Simulation summary

According to MACE-MPA-0 (machine-learned potential), Zn2HfSnO6 in R3 has an elastic tensor component C44 of 78.18 GPa, a polycrystalline Poisson's ratio ν (Hill average) of 0.249, a longitudinal wave velocity of the polycrystalline aggregate of 5.687 km s⁻¹, a transverse sound velocity vt of the polycrystalline aggregate of 3.287 km s⁻¹ and an elastic Debye temperature θD of 475.6 K.
At the GGA-PBE level, Ni4N in Pm-3m shows an elastic tensor component C44 of 41.96 GPa and a largest local magnetic moment (spin contribution) of 0.676 Bohr magnetons.
At the MS2 level, RbI in Pm-3m (in the unit cell of CsI) shows an elastic tensor component C44 of 1.45 GPa.
According to SevenNet-0 (machine-learned potential), AlGaIn2S6 in R3 has an elastic tensor component C44 of 8.83 GPa, a polycrystalline Poisson's ratio ν (Hill average) of 0.412, a longitudinal wave velocity of the polycrystalline aggregate of 4.360 km s⁻¹, a transverse sound velocity vt of the polycrystalline aggregate of 1.687 km s⁻¹ and an elastic Debye temperature θD of 208.1 K.
According to PET-OMat-S (machine-learned potential), GaInSb2 in P3m1 has an elastic tensor component C44 of 17.79 GPa, a polycrystalline Poisson's ratio ν (Hill average) of 0.272, an empirical-model Hv of 3.156 GPa, a longitudinal wave velocity of the polycrystalline aggregate of 3.539 km s⁻¹, a transverse sound velocity vt of the polycrystalline aggregate of 1.981 km s⁻¹ and an elastic Debye temperature θD of 203.9 K.
At the GGA-PBE level, V2SiN2S2 in P-6m2 (remark: doubtful) shows an elastic tensor component C44 of 123.6 GPa, a polycrystalline Poisson's ratio ν (Hill average) of 0.234, a longitudinal wave velocity of the polycrystalline aggregate of 8.729 km s⁻¹, a transverse sound velocity vt of the polycrystalline aggregate of 5.145 km s⁻¹ and an elastic Debye temperature θD of 747.8 K.
According to SevenNet-l3i5 (machine-learned potential), TiZr2SiO8 in I-4m2 has an elastic tensor component C44 of 46.80 GPa, a polycrystalline Poisson's ratio ν (Hill average) of 0.349, a longitudinal wave velocity of the polycrystalline aggregate of 7.957 km s⁻¹, a transverse sound velocity vt of the polycrystalline aggregate of 3.830 km s⁻¹ and an elastic Debye temperature θD of 559.9 K.
At the EAM (force field) level, AlCuCo in P3m1 (remark: doubtful: it relaxed to a cell whose proportions differ from the given one's by over 8%) shows an elastic tensor component C44 of 25.61 GPa, a polycrystalline Poisson's ratio ν (Hill average) of 0.338, a longitudinal wave velocity of the polycrystalline aggregate of 4.414 km s⁻¹, a transverse sound velocity vt of the polycrystalline aggregate of 2.186 km s⁻¹ and an elastic Debye temperature θD of 309.8 K.
According to LDA, Ti in Fm-3m has an elastic tensor component C44 of 61.64 GPa, a polycrystalline Poisson's ratio ν (Hill average) of 0.381, a longitudinal wave velocity of the polycrystalline aggregate of 5.823 km s⁻¹, a transverse sound velocity vt of the polycrystalline aggregate of 2.554 km s⁻¹ and an elastic Debye temperature θD of 339.5 K. When Ti (P63/mmc) is measured, the Poisson's ratio is 0.34 (>99% purity), the longitudinal speed of sound is 6.07 km/s (polycrystal, 295 K) and the transverse speed of sound is 3.125 km/s (polycrystal, 295 K). When Ti (phase not stated) is measured, the Debye temperature is 420 K (low temperature limit).
At the GGA-PBEsol level, SnAuMgLi in F-43m shows an elastic tensor component C44 of 43.89 GPa and a polycrystalline Poisson's ratio ν (Hill average) of 0.373.
According to GGA-PBE, Ga2InSb3 in P63mc has an elastic tensor component C44 of 19.60 GPa, a polycrystalline Poisson's ratio ν (Hill average) of 0.263, an empirical-model Hv of 3.487 GPa, a longitudinal wave velocity of the polycrystalline aggregate of 3.671 km s⁻¹, a transverse sound velocity vt of the polycrystalline aggregate of 2.082 km s⁻¹ and an elastic Debye temperature θD of 216.7 K.
At the SevenNet-l3i5 (machine-learned potential) level, LiAgTa2O6 in R3 shows an elastic tensor component C44 of 47.88 GPa, a polycrystalline Poisson's ratio ν (Hill average) of 0.278, a longitudinal wave velocity of the polycrystalline aggregate of 4.737 km s⁻¹, a transverse sound velocity vt of the polycrystalline aggregate of 2.628 km s⁻¹ and an elastic Debye temperature θD of 381.9 K.
According to GGA-PBE, ZnHgCdTe3 in P3m1 has an elastic tensor component C44 of 13.04 GPa, a polycrystalline Poisson's ratio ν (Hill average) of 0.326, a longitudinal wave velocity of the polycrystalline aggregate of 3.044 km s⁻¹, a transverse sound velocity vt of the polycrystalline aggregate of 1.548 km s⁻¹ and an elastic Debye temperature θD of 158.6 K.
At the MACE-MPA-0 (machine-learned potential) level, Zn8PtV3 in P4/mmm (remark: not the ground state) shows an elastic tensor component C44 of 86.61 GPa.
According to PET-OMat-S (machine-learned potential), ZrWMo2N4 in P-3m1 has an elastic tensor component C44 of 250.2 GPa, a polycrystalline Poisson's ratio ν (Hill average) of 0.228, a longitudinal wave velocity of the polycrystalline aggregate of 7.506 km s⁻¹, a transverse sound velocity vt of the polycrystalline aggregate of 4.456 km s⁻¹ and an elastic Debye temperature θD of 668.5 K.
At the PET-MAD-S 1.6 (machine-learned potential) level, AlGaNP in P3m1 shows an elastic tensor component C44 of 62.13 GPa.
According to PET-OMAD-S (machine-learned potential), In5N2P2As in I-4m2 has an elastic tensor component C44 of 38.98 GPa.
At the Stillinger-Weber (force field) level, HgCdSTe in P3m1 shows an elastic tensor component C44 of 19.69 GPa, a polycrystalline Poisson's ratio ν (Hill average) of 0.322, a longitudinal wave velocity of the polycrystalline aggregate of 3.416 km s⁻¹, a transverse sound velocity vt of the polycrystalline aggregate of 1.751 km s⁻¹ and an elastic Debye temperature θD of 189.8 K.
According to SevenNet-l3i5 (machine-learned potential), Sn2GeSi5 in P3m1 has an elastic tensor component C44 of 26.04 GPa.
According to Stillinger-Weber (force field), HgCdSeTe in P3m1 has an elastic tensor component C44 of 18.58 GPa, a polycrystalline Poisson's ratio ν (Hill average) of 0.310, a longitudinal wave velocity of the polycrystalline aggregate of 3.244 km s⁻¹, a transverse sound velocity vt of the polycrystalline aggregate of 1.701 km s⁻¹ and an elastic Debye temperature θD of 181.0 K.
According to SevenNet-l3i5 (machine-learned potential), Ag4In in P-6m2 has an elastic tensor component C44 of 13.01 GPa.
According to MACE-MPA-0 (machine-learned potential), Mn2ScInO6 in P-3m1 has an elastic tensor component C44 of 91.56 GPa.
According to PET-MAD-S 1.6 (machine-learned potential), Cs3HBr2 in P-6m2 has an elastic tensor component C44 of 4.05 GPa, a polycrystalline Poisson's ratio ν (Hill average) of 0.328, a longitudinal wave velocity of the polycrystalline aggregate of 2.135 km s⁻¹, a transverse sound velocity vt of the polycrystalline aggregate of 1.081 km s⁻¹ and an elastic Debye temperature θD of 102.6 K.
According to SevenNet-0 (machine-learned potential), VNb2CN2 in P-3m1 has an elastic tensor component C44 of 94.07 GPa, a polycrystalline Poisson's ratio ν (Hill average) of 0.383, a longitudinal wave velocity of the polycrystalline aggregate of 7.429 km s⁻¹, a transverse sound velocity vt of the polycrystalline aggregate of 3.234 km s⁻¹ and an elastic Debye temperature θD of 496.4 K.
According to GFN1-xTB (tight binding), IrCo3Si4 in R3 has an elastic tensor component C44 of 66.47 GPa, a polycrystalline Poisson's ratio ν (Hill average) of 0.338, a longitudinal wave velocity of the polycrystalline aggregate of 5.604 km s⁻¹, a transverse sound velocity vt of the polycrystalline aggregate of 2.770 km s⁻¹ and an elastic Debye temperature θD of 400.3 K.
According to PET-MAD-S 1.6 (machine-learned potential), CdBaF4 in R-3m has an elastic tensor component C44 of 29.97 GPa.
At the MACE-MPA-0 (machine-learned potential) level, AlGa2P3 in I-4m2 shows an elastic tensor component C44 of 54.88 GPa, a polycrystalline Poisson's ratio ν (Hill average) of 0.287, an empirical-model Hv of 6.398 GPa, a longitudinal wave velocity of the polycrystalline aggregate of 6.420 km s⁻¹, a transverse sound velocity vt of the polycrystalline aggregate of 3.507 km s⁻¹ and an elastic Debye temperature θD of 423.2 K.
At the PET-OMat-S (machine-learned potential) level, AlNbHfC in P-3m1 shows an elastic tensor component C44 of 110.4 GPa, a polycrystalline Poisson's ratio ν (Hill average) of 0.216, a longitudinal wave velocity of the polycrystalline aggregate of 5.832 km s⁻¹, a transverse sound velocity vt of the polycrystalline aggregate of 3.510 km s⁻¹ and an elastic Debye temperature θD of 461.0 K.
According to PET-OMAD-S (machine-learned potential), Nb2BiPS4 in P-3m1 has an elastic tensor component C44 of 12.49 GPa and a polycrystalline Poisson's ratio ν (Hill average) of 0.347.
At the PET-OMat-S (machine-learned potential) level, Ga3Al2P3Sb2 in R3m shows an elastic tensor component C44 of 30.37 GPa.
At the PET-OMat-S (machine-learned potential) level, TaSi4C5 in R3m shows an elastic tensor component C44 of 71.98 GPa, a polycrystalline Poisson's ratio ν (Hill average) of 0.254, a longitudinal wave velocity of the polycrystalline aggregate of 8.297 km s⁻¹, a transverse sound velocity vt of the polycrystalline aggregate of 4.763 km s⁻¹ and an elastic Debye temperature θD of 703.1 K.
According to CHGNet 0.3.0 (machine-learned potential), AuTa in P4/mmm has an elastic tensor component C44 of 42.67 GPa, a polycrystalline Poisson's ratio ν (Hill average) of 0.441, a longitudinal wave velocity of the polycrystalline aggregate of 3.460 km s⁻¹, a transverse sound velocity vt of the polycrystalline aggregate of 1.124 km s⁻¹ and an elastic Debye temperature θD of 146.1 K.